Benchmark for Sr5Si3 (I4/mcm)

Lattice constant c: measured: 15.733 Å (298 K, diffraction) | calculated: GGA-PBE 15.89 Å; GGA-PBEsol 15.65 Å